Simulation summary

Task: estimate the PET-MAD-S 1.6 (machine-learned potential) result for cubic molybdenum [Im-3m, No. 229] (P = 5 GPa).
Answer: volume 15.4 Å³/atom
As measured, Mo (Im-3m) at ambient pressure has a volume of 15.57 Å³/atom (diffraction).

Task: estimate the DFT-HSE06 result for rock-salt calcium sulphide (P = 3 GPa).
Answer: calculated band gap 3.42 eV
When CaS (Fm-3m) at ambient pressure is measured, the band gap is 4.4 eV.